Benchmark for CuC10O2N2H8S2 (P-1)

### Volume
| source | value | notes |
|---|---|---|
| r2SCAN+rVV10 | 10.57 Å³/atom | calculated |
| expt. | 10.94 Å³/atom | 150 K, diffraction |